[PBE] Ir2RuWO8 in Cmmm: average volume per atom = 11.1 Å³ per atom
[PBE] PtNiAl2 in Pmn21, +1.5% biaxial strain in the (100) plane: lattice parameter a = 4.087 Å, lattice parameter b = 5.297 Å, c lattice constant = 5.283 Å, ρ = 8.937 g/cm3, ⟨dNN⟩ = 2.514 Å, minimum distance from Pt to its nearest neighbors = 2.547 Å
[PBE+D3(BJ)] MoSeTe in P3m1: lattice parameter a = 3.386 Å, c lattice constant = 26.44 Å, ρ = 7.656 g/cm3, ⟨dNN⟩ = 2.611 Å
[rev-vdW-DF2] WZrS4 in P2/m, at 0.5 gigapascals: average volume per atom = 19.2 Å³ per atom
[PBE+D3(BJ)] MoTaV2S8 in P-6m2: lattice parameter a = 3.190 Å, c lattice constant = 23.68 Å, ρ = 5.056 g/cm3, ⟨dNN⟩ = 2.393 Å, minimum distance from S to its nearest neighbors = 2.360 Å, first-shell S bond distance (max.) = 2.445 Å
[PBE] Zr2GeSi3 in C2/m: DOS near EF (about ±0.4 eV) = 0.265 states/eV per atom
[SevenNet-0+D3(BJ) (machine-learned potential)] Hf3S4Se2 in Cm: incompressibility = 43 GPa
[CHGNet 0.3.0 (machine-learned potential)] Ti2SrPbO6 in P4/mmm, [110], [001] shear strain component = +1.5%: total energy per atom referenced to zero strain = -0.087 meV atom⁻¹, shear stress τ = 0.909 GPa
[PBEsol] AlGa2SbAs2 in P3m1: ΔEf = -0.25 eV/atom
[PBE+U] FeRbCs2F5 in P4/mbm: largest local magnetic moment (spin contribution) = 3.770 μ_B
[PBEsol] MoNb in Pm-3m: DOS near EF (about ±0.2 eV) = 0.561 states/eV per atom, mean carrier speed at the Fermi energy = 8.682 10⁵ m/s
[MACE-MPA-0 (machine-learned potential)] HgSiNAs in P3m1: incompressibility = 86 GPa
[PBE+D3(BJ)] NbTiS3Se in P3m1: ΔEf = -1.16 eV/atom
[PET-OMat-S+D3(BJ) (machine-learned potential)] wurtzite GaAs in P6_3mc, +2.4% isotropic strain within the (0001) plane: total energy per atom referenced to zero strain = 12.69 meV atom⁻¹, average in-plane stress (tensile positive) = 3.471 GPa
[SevenNet-l3i5 (machine-learned potential)] BiSb3Te6 in R3m (remark: doubtful: it includes the strain energy of another functional's geometry): ΔEf = -0.15 eV/atom
[PBE+D3(BJ)] SnZrS2Se2 in P3m1: ΔEf = -0.77 eV/atom
[r2SCAN] AlGaMnCr3 in P4mm: DOS near EF (about ±0.2 eV) = 0.618 states/eV per atom
[PBEsol] GaIn2P3 in P3m1: Hill shear modulus = 36.57 GPa, E_Hill = 93.62 GPa, elastic stiffness c11 = 124.3 GPa, elastic stiffness c12 = 45.14 GPa, elastic stiffness c13 = 39.72 GPa
[r2SCAN] CoNi2Cu2 in R3m, -1.5% biaxial strain in the (0001) plane: net magnetic moment μ = 0.59 μB/atom
[PET-MAD-S 1.6 (machine-learned potential)] Sc2AlInN4 in Cmmm: energy difference ΔE with respect to the P2/m ordered configuration = 7.217 meV atom⁻¹
[SevenNet-0 (machine-learned potential)] W3Nb in Cmmm: lowest zone-center optical phonon frequency (negative if imaginary) = 53.38 cm-1
[PET-OMat-S (machine-learned potential)] AlSc2YN4 in Pmmm: energy difference ΔE with respect to the Pmm2 ordered configuration = -52.72 meV atom⁻¹
[PET-OMat-S (machine-learned potential)] AlCu2Pt in R-3m: incompressibility = 162 GPa
[SevenNet-l3i5 (machine-learned potential)] BiScO3 in R3c: average volume per atom = 14.0 Å³ per atom [measured: BiScO3 (C2): volume = 13.73 Å³/atom (diffraction)]